Calculated properties

Q: What does r2SCAN+rVV10 give for Cs2GeSe3 (C2/m, #12)?
A: The atomic volume is 37.0 Å³ per atom.

Q: What does r2SCAN+rVV10 give for BaPb2S3 (I4/mmm)?
A: The energy relative to competing phases is 20 meV per atom.

Task: estimate the r2SCAN result for Na5As2H (I4_1md, #109).
Answer: calculated Kane energy E_P of the lowest direct interband transition 5.10 eV and calculated optical absorption edge minus bandgap 0.05 eV

Q: What does r2SCAN+rVV10, for the best-conducting or the mean polarisation give for Ta2BSe2 (R-3m, #166)?
A: The lowest plasmon excitation energy (polarization-averaged or polarized along the best-conducting direction) is 21.87 eV.

Q: What does r2SCAN give for karrooite (MgTi2O5) (Cmcm)?
A: The net magnetization is 0.00 μB per atom.

Task: estimate the rev-vdW-DF2 result for Y2Se3Br (Cmcm, #63).
Answer: density 4.96 g/cm³, energy relative to competing phases 49 meV per atom and D(E_F) 0.21 per eV per atom

Q: What does r2SCAN give for AgAuS (Fddd, #70)?
A: The high-frequency relative permittivity is 9.02, the lowest optical phonon frequency at Γ is -38 cm-1 and the highest Γ-point phonon frequency including LO–TO splitting is 355 cm-1.

Task: estimate the r2SCAN+rVV10 result for Rb2BaHg2F4 (Cmmm, #65).
Answer: atomic volume 25.2 Å³ per atom

Task: estimate the r2SCAN+rVV10 result for TlPb2Te2Br (I4/mmm).
Answer: net magnetization 0.00 μB per atom

Task: estimate the r2SCAN result for La6IrIn2 (P-62m, #189).
Answer: ΔE_f -0.53 eV atom⁻¹

Task: estimate the PBEsol result for TaNbB4 (P6/mmm, #191).
Answer: electron-phonon resistivity at 300 K 9.2 uOhm cm

Q: What does r2SCAN give for PbCl2 (P4/nmm)?
A: The atomic volume is 26.5 Å³ per atom.
Experiment gives PbCl2 (Pnma) a volume of 25.91 Å³/atom (diffraction).

Task: estimate the isotropic Eliashberg theory in PBEsol result for Ba2Bi (I4/mmm).
Answer: superconducting T_c within the isotropic approximation to Eliashberg theory 0.5 K

Task: estimate the r2SCAN result for Mg2AgAu (Fm-3m, #225).
Answer: ΔE_f -0.43 eV atom⁻¹

Task: estimate the DD-r2SCANH result for Li2Al2SiS6 (Fdd2, #43).
Answer: calculated bandgap 5.53 eV

Q: What does r2SCAN give for lithium fluoride (P4/mmm, #123)?
A: The calculated direct band gap is 7.64 eV.
As measured, LiF (Fm-3m) has a band gap of 14.2 eV (single crystal, direct).

Q: What does HSE06+D3 give for Rb2P2S6 (Immm)?
A: The calculated direct band gap is 2.75 eV, the density is 2.76 g/cm³ and the energy relative to competing phases is -65 meV per atom.

Task: estimate the linear response in PBEsol result for CuZnSb (F-43m, #216).
Answer: electron-phonon coupling constant λ 0.43

Q: What does r2SCAN, for the best-conducting or the mean polarisation give for SrHg4 (Imma)?
A: The lowest plasmon excitation energy (polarization-averaged or polarized along the best-conducting direction) is 6.55 eV.

Q: What does r2SCAN give for CaErMg2 (Fm-3m)?
A: The shear modulus G is 20.4 GPa and the E-modulus is 51.7 GPa.

Q: What does r2SCAN+rVV10 give for Zn2ScInS4 (R-3m, #166)?
A: The ΔE_f is -1.20 eV atom⁻¹.

Q: What does r2SCAN give for TmOs3B2 (P6/mmm)?
A: The ΔE_f is -0.40 eV atom⁻¹.

Q: What does r2SCAN, Reuss's bound at 300 K give for Sr2CuO2Cl (R-3m)?
A: The bulk modulus (Reuss bound) at 300 K calculated with r²SCAN is 52.7 GPa.

Task: estimate the PBEsol result for Ti2TcAg (P4/mmm, #123).
Answer: logarithmic average phonon frequency ω_log 18.4 meV, clean-limit London penetration depth 51 nm, ξ_0 (clean limit) 167 nm, relative width of the superconducting gap distribution on the Fermi surface 51 % and electron–phonon coupling constant times mean square phonon energy 263 meV²

Task: estimate the r2SCAN+rVV10 result for Ba4Ag3 (I-43d, #220).
Answer: ΔE_f -0.17 eV atom⁻¹

Q: What does r2SCAN give for Y3AsS2 (Immm)?
A: The net magnetization is 0.00 μB per atom.

Task: estimate the r2SCAN result for AcBi2O4Br (P4/mmm, #123).
Answer: density 8.50 g/cm³ and cohesive energy of the solid 4.68 eV atom⁻¹

Q: What does r2SCAN+rVV10 give for ReTc5Sn2As12 (Cmc21)?
A: The static relative permittivity is 37.2.

Task: estimate the PBEsol, Reuss's bound at 300 K result for V14OsSb (Pm-3m, #221).
Answer: PBEsol Reuss bulk modulus K_R at 300 K 202.4 GPa

Task: estimate the r2SCAN result for Zn2NCl (I-42d, #122).
Answer: density 4.56 g/cm³, energy relative to competing phases 14 meV per atom and cohesive energy of the solid 2.89 eV atom⁻¹

Task: estimate the r2SCAN result for CsV3O6(TeO3)2 (P6_3, #173).
Answer: atomic volume 14.5 Å³ per atom

Task: estimate the r2SCAN+rVV10 result for Rb2LiCl3 (P4/nmm, #129).
Answer: static relative permittivity 16.5